With B3LYP, we obtain for fluorite terbium dioxide (Fm-3m) (4f electrons in the valence) (remark: in its own antiferromagnetic order) a magnetization M of 0.00 μ_B/atom. With RPBE, we obtain for uranium diarsenide (P4/nmm) a length of lattice vector a of 3.995 angstrom and a length of lattice vector c of 8.156 angstrom. Experimentally, it has a = 3.96, c = 8.12 Å (X-ray diffraction). With optB86b-vdW, we obtain for rhombohedral S (R-3) a computed bandgap energy of 1.81 eV. Experimentally, S (orthorhombic, Fddd) has a band gap of 2.6 eV. With r2SCAN meta-GGA, we obtain for Heusler Ni2NbAl a length of lattice vector a of 5.946 angstrom. When it is measured, a = 5.976 Å (experimental value quoted from da Rocha et al.).